Benchmark for YbRu2Ge2 (I4/mmm)

Lattice constant c: calculated: DFT (r2SCAN) 9.885 Å; DFT (PBEsol) 9.909 Å | experiment: 9.755 Å (single crystal, X-ray powder diffraction); 9.757 Å (tetragonal ThCr2Si2 type, 300 K, X-ray powder diffraction); 9.763 Å (CeAl2Ga2 type)
Lattice constant a: calculated: DFT (PBEsol) 4.186 Å; DFT (r2SCAN) 4.232 Å | experiment: 4.21 Å (tetragonal ThCr2Si2 type, 300 K, X-ray powder diffraction); 4.212 Å (single crystal, X-ray powder diffraction)